First-principles data

EAM (force field) run on Ag-Cu-Al compound Ag₂Cu₄Al (R3m, rhombohedral) finished: C44 = 31.81 GPa, polycrystalline Poisson's ratio ν (Hill average) = 0.375, longitudinal sound velocity vl (polycrystalline) = 4.406 km/s, aggregate shear-wave velocity VS = 1.968 km/s, θD from the mean sound velocity = 271.9 K
SevenNet-l3i5 (machine-learned potential) run on titanium vanadium carbide TiVC₂ (P6₃/mmc, hexagonal) finished: C44 = 127.3 GPa, polycrystalline Poisson's ratio ν (Hill average) = 0.304, longitudinal sound velocity vl (polycrystalline) = 9.210 km/s, aggregate shear-wave velocity VS = 4.891 km/s, θD from the mean sound velocity = 766.6 K
r²SCAN run on CsNiC₂N₂Br (I4/mmm, tetragonal) finished: C44 = 5.36 GPa, maximum spin magnetic moment on a single atom = 1.598 Bohr magnetons, polycrystalline Poisson's ratio ν (Hill average) = 0.310
SevenNet-l3i5 (machine-learned potential) run on Ni-Zn-Al compound NiZnAl₄ (I4₁/amd, tetragonal) finished: C44 = 34.00 GPa, polycrystalline Poisson's ratio ν (Hill average) = 0.374, longitudinal sound velocity vl (polycrystalline) = 5.574 km/s, aggregate shear-wave velocity VS = 2.497 km/s, θD from the mean sound velocity = 330.6 K
SevenNet-l3i5 (machine-learned potential) run on scandium copper zinc silicide Sc₃CuZn₃Si₂ (P-62m, hexagonal) finished: C44 = 53.35 GPa, polycrystalline Poisson's ratio ν (Hill average) = 0.333, longitudinal sound velocity vl (polycrystalline) = 5.530 km/s, aggregate shear-wave velocity VS = 2.767 km/s, θD from the mean sound velocity = 363.4 K
GGA-PBEsol run on yttrium silver sulfide YAgS₂ (P3m1, trigonal) finished: C44 = 9.49 GPa, polycrystalline Poisson's ratio ν (Hill average) = 0.378, longitudinal sound velocity vl (polycrystalline) = 4.499 km/s, aggregate shear-wave velocity VS = 1.991 km/s, θD from the mean sound velocity = 237.7 K
PET-OMat-S (machine-learned potential) run on Cs2TaCl6 (P-3m1) finished: C44 = 1.56 GPa, polycrystalline Poisson's ratio ν (Hill average) = 0.321, longitudinal sound velocity vl (polycrystalline) = 1.942 km/s, aggregate shear-wave velocity VS = 0.996 km/s, θD from the mean sound velocity = 103.7 K
PET-OMAD-S (machine-learned potential) run on Mg3Y3Au2Cu (P-62m) finished: C44 = 38.52 GPa, polycrystalline Poisson's ratio ν (Hill average) = 0.339, longitudinal sound velocity vl (polycrystalline) = 3.830 km/s, aggregate shear-wave velocity VS = 1.891 km/s, θD from the mean sound velocity = 227.1 K
SevenNet-0 (machine-learned potential) run on molybdenum aluminum antimonide MoAlSb (I4mm, tetragonal) finished: C44 = 6.05 GPa, polycrystalline Poisson's ratio ν (Hill average) = 0.428, longitudinal sound velocity vl (polycrystalline) = 4.332 km/s, aggregate shear-wave velocity VS = 1.539 km/s, θD from the mean sound velocity = 200.5 K
GAM run on ScZrNi2 (Fm-3m) finished: C44 = 54.98 GPa, polycrystalline Poisson's ratio ν (Hill average) = 0.306, longitudinal sound velocity vl (polycrystalline) = 5.292 km/s, aggregate shear-wave velocity VS = 2.796 km/s, θD from the mean sound velocity = 364.3 K
PET-OMat-S (machine-learned potential) run on Sc4FeCo3 (I4/mmm) finished: C44 = 45.15 GPa, polycrystalline Poisson's ratio ν (Hill average) = 0.300, longitudinal sound velocity vl (polycrystalline) = 5.648 km/s, aggregate shear-wave velocity VS = 3.021 km/s, θD from the mean sound velocity = 406.0 K
PET-OMAD-S (machine-learned potential) run on Mg-Au-Zn compound Mg₃Au₄Zn (P4/mmm, tetragonal) finished: C44 = 54.35 GPa, polycrystalline Poisson's ratio ν (Hill average) = 0.353, longitudinal sound velocity vl (polycrystalline) = 3.425 km/s, aggregate shear-wave velocity VS = 1.634 km/s, θD from the mean sound velocity = 214.0 K
PET-OMAD-S (machine-learned potential) run on BeZnSnGeP₄ (I-4, tetragonal) finished: C44 = 59.67 GPa, ω_max(Γ) of the simulation cell = 553.3 cm⁻¹, formation energy referenced to the I-4 phases of Be₂SnGeP₄ and Zn₂SnGeP₄ = 13.24 meV atom⁻¹, polycrystalline Poisson's ratio ν (Hill average) = 0.254, longitudinal sound velocity vl (polycrystalline) = 5.806 km/s, aggregate shear-wave velocity VS = 3.335 km/s
MACE-MPA-0 (machine-learned potential) run on RhCu4Ag4 (I4/mmm) finished: C44 = 59.37 GPa, ω_max(Γ) of the simulation cell = 188.6 cm⁻¹, formation energy referenced to the I4/mmm phases of RhCu₈ and RhAg₈ = 96.79 meV atom⁻¹, polycrystalline Poisson's ratio ν (Hill average) = 0.348, longitudinal sound velocity vl (polycrystalline) = 4.140 km/s, aggregate shear-wave velocity VS = 1.999 km/s
MACE-MPA-0 (machine-learned potential) run on lead sulfide PbS (P6₃/mmc, hexagonal) finished: C44 = 27.90 GPa, polycrystalline Poisson's ratio ν (Hill average) = 0.303, longitudinal sound velocity vl (polycrystalline) = 3.257 km/s, aggregate shear-wave velocity VS = 1.730 km/s, θD from the mean sound velocity = 190.5 K; vs experimental value: PbS (Fm-3m): Poisson's ratio 0.276 (isotropic average of measured elastic constants), longitudinal speed of sound 3450 m/s, or 3.45 km/s (300 K, ultrasonic pulse-echo); PbS (NaCl type, Fm-3m): transverse speed of sound 1910 m/s, or 1.91 km/s; PbS (cubic, Fm-3m): Debye temperature 227 K (single crystal)
MACE-MPA-0+D3(BJ) (machine-learned potential) run on Mo₂SSe₂Te (P-6m2, hexagonal) finished: C44 = 10.22 GPa, polycrystalline Poisson's ratio ν (Hill average) = 0.270
PET-OMat-S (machine-learned potential) run on W-Cr compound W₈Cr (I4/mmm, tetragonal) finished: C44 = 130.0 GPa, ω_max(Γ) of the simulation cell = 253.2 cm⁻¹, polycrystalline Poisson's ratio ν (Hill average) = 0.296, longitudinal sound velocity vl (polycrystalline) = 5.096 km/s, aggregate shear-wave velocity VS = 2.741 km/s, θD from the mean sound velocity = 363.7 K
PET-OMat-S (machine-learned potential) run on YSc3Ni4 (R-3m) finished: C44 = 40.27 GPa, polycrystalline Poisson's ratio ν (Hill average) = 0.339, longitudinal sound velocity vl (polycrystalline) = 4.849 km/s, aggregate shear-wave velocity VS = 2.394 km/s, θD from the mean sound velocity = 312.4 K
PET-OMat-S (machine-learned potential) run on zirconium nickel silicide Zr₃Ni₄Si₂ (P-62m, hexagonal) finished: C44 = 103.9 GPa, polycrystalline Poisson's ratio ν (Hill average) = 0.292, longitudinal sound velocity vl (polycrystalline) = 6.095 km/s, aggregate shear-wave velocity VS = 3.305 km/s, θD from the mean sound velocity = 446.5 K
PET-OMAD-S (machine-learned potential) run on tantalum niobium nitride Ta₅Nb₂N₇ (P-6m2, hexagonal) finished: C44 = 184.0 GPa, polycrystalline Poisson's ratio ν (Hill average) = 0.238
SevenNet-0 (machine-learned potential) run on Cd₂Zn₂S₃Se (R3m, rhombohedral) finished: C44 = 16.00 GPa, polycrystalline Poisson's ratio ν (Hill average) = 0.350, longitudinal sound velocity vl (polycrystalline) = 4.251 km/s, aggregate shear-wave velocity VS = 2.041 km/s, θD from the mean sound velocity = 236.8 K
EAM (force field) run on Pt-Ni-Cu compound Pt₂NiCu₅ (R3m, rhombohedral) finished: C44 = 40.24 GPa, polycrystalline Poisson's ratio ν (Hill average) = 0.364, longitudinal sound velocity vl (polycrystalline) = 3.989 km/s, aggregate shear-wave velocity VS = 1.846 km/s, θD from the mean sound velocity = 268.6 K
MACE-MPA-0 (machine-learned potential) run on Hf₄Bi₂SbP (P-3m1, trigonal) finished: C44 = 91.86 GPa, polycrystalline Poisson's ratio ν (Hill average) = 0.305
GGA-PBEsol run on cadmium zinc telluride CdZnTe₂ (I-42d, tetragonal) finished: C44 = 25.10 GPa, polycrystalline Poisson's ratio ν (Hill average) = 0.322, longitudinal sound velocity vl (polycrystalline) = 3.479 km/s, aggregate shear-wave velocity VS = 1.782 km/s, θD from the mean sound velocity = 189.4 K